Calculated properties

According to DFT-HSE06, rhombohedral Fe2Co2Pd3 in R3m (under biaxial strain of +2.4% in the (0001) plane, other dimensions fixed) has a magnetization M of 1.65 Bohr magnetons per atom.

According to SCAN, inverse Heusler Fe2CoSi has a magnetization M of 1.25 Bohr magnetons per atom. When it is measured, the saturation moment per atom is 1.22 μB (polycrystal, 5 K, SQUID magnetometry at 5 T).

At the PBEsol+SOC level, tetragonal CdMnSi in P4/nmm (using the MgMnSi cell parameters) shows a magnetization M of 0.62 Bohr magnetons per atom.

At the DFT-r2SCAN level, orthorhombic Fe12GaGe3 in Imm2 (spins antiparallel between neighbouring (010) planes) shows a magnetization M of 0.01 Bohr magnetons per atom.

According to DFT-PBEsol, triclinic FeVAs2O8F2 in P-1 has a magnetization M of 0.36 Bohr magnetons per atom.

At the WC level, tetragonal HoSe in I4/mmm (+2% strain applied along the [100] axis) shows a magnetization M of 0.00 Bohr magnetons per atom.

According to AM05+U, monoclinic CsGdSeS in P2/m has a magnetization M of 1.75 Bohr magnetons per atom.

At the DFT-HSE06 level, trigonal CoSb2O6 in P-31m shows a magnetization M of 0.33 Bohr magnetons per atom.

According to DFT-HSE06, monoclinic HfVO4 in C2/m has a magnetization M of 0.17 Bohr magnetons per atom.

At the HISS level, MgRh4CoGa2 in P4/mmm (+1.2% shear strain between [001] and [110]) shows a magnetization M of 0.40 Bohr magnetons per atom.

At the WC level, orthorhombic VTe in Cmcm (+2.4% strain along the [100] axis, no transverse cell relaxation) shows a magnetization M of 0.00 Bohr magnetons per atom.

According to DFT-r2SCAN, hexagonal TiFeSb in P63mc (remark: doubtful) has a magnetization M of 0.41 Bohr magnetons per atom.

According to DFT-r2SCAN, FeSbO4 in I41md (on the lattice of FeBiO4) (remark: doubtful: a missing or small moment may come from starting with too little spin, or none) has a magnetization M of 0.54 Bohr magnetons per atom.

At the DFT-HSE06 level, hexagonal Gd2O3 in P-3m1 (strained +3.6% in shear between [11-20] and [1-100]) shows a magnetization M of 2.80 Bohr magnetons per atom.

According to optB88-vdW, β-CrPO4 in Cmcm (spins antiparallel between neighbouring (110) planes) has a magnetization M of 0.00 Bohr magnetons per atom.

At the DFT (LDA) level, tetragonal Ti2Mn2Co2GaAl in P-4m2 shows a magnetization M of 0.23 Bohr magnetons per atom.